## Hf3Sb (I-4)
HSE03 results
computed band gap: 0.00 eV

## ordered Mg₀.₂₅Zn₀.₇₅Te (P3m1), (112̄0) slab, 6.5 Å film
HSE results
computed band gap: 2.98 eV
experiment: bulk Mg0.25Zn0.75Te (alloy, F-43m): band gap = 2.4 eV (UV-vis-NIR transmittance)

## Ca₃PtAl₃Sn₂ (P6̄2m), (101̄0) slab, 18.8 Å film
HISS+SOC results
computed band gap: 0.00 eV

## La₂Cu₂Ga (Immm)
r²SCAN results
computed band gap: 0.00 eV

## InGa2AlO6 (C2/c), (001) surface, 10.4 Å film
HSE results
computed band gap: 3.21 eV

## Hf2TaRu (P4/mmm), (110) surface, 11.3 Å film
r²SCAN results
computed band gap: 0.00 eV

## CuBiS2 (Fdd2), (100) surface, 3.8 Å film
HISS results
computed band gap: 2.55 eV
experiment: bulk CuBiS2 (Pnma): band gap = 1.65 eV (approximate value)

## Sc₆Au₅Ag (Cmmm)
HSE results
computed band gap: 0.00 eV

## BaPd₄Ge₄ (I4/m)
HSE results
computed band gap: 0.00 eV

## ZrRuAl (Cmcm), (100) surface, 8.2 Å film
HSE results
computed band gap: 0.00 eV

## La4Te3S5 (P2)
HSE results
computed band gap: 0.23 eV

## Hf3Ti2In, (010) film, about 13 Å thick ({110} on the underlying tetragonal axes), with Al for the outermost Ti
HSE results
computed band gap: 0.00 eV

## CaSn₂Te₃, (001) film, about 13 Å thick ({110} on the underlying cubic axes)
HSE results
computed band gap: 0.49 eV

## ScZrIn (P6₃/mmc), (101̄0) slab, 4.3 Å film
HSE results
computed band gap: 0.00 eV

## Li₂S (P6₃/mmc), (112̄0) slab, 5.8 Å film
LAK results
computed band gap: 3.36 eV

## TaRu₂Ge, (100) film, about 8 Å thick (on the ordered crystal's own axes), with Fe for the outermost Ru
GGA-PBEsol results
computed band gap: 0.00 eV

## CaMgIn (Pnma), (001) slab, 8.7 Å film
SCAN+rVV10 results
computed band gap: 0.00 eV

## Mn₇As₂P₂ (Amm2)
GGA-PBEsol results
computed band gap: 0.00 eV

## La2In (Pnma), (010) surface, 11.1 Å film
HSE results
computed band gap: 0.00 eV

## Li₂MgZnN₂ (R3m), (112̄0) slab, 5.2 Å film
HSE results
computed band gap: 1.71 eV

## CaPtAl (Pnma), (100) surface, 7.1 Å film
GGA-PBEsol results
computed band gap: 0.00 eV

## La₁₈Ir₃CoNi₂ (P1̄)
HSE results
computed band gap: 0.00 eV

## FeCo₂Al₈ (Immm), (001) slab, 15.9 Å film
PBEsol+DMFT results
remark: not the ground state
computed band gap: 0.00 eV

## HfTa2SnSe8 (P2/m), sheet, 2 layers
r2SCAN+rVV10 results
computed band gap: 0.00 eV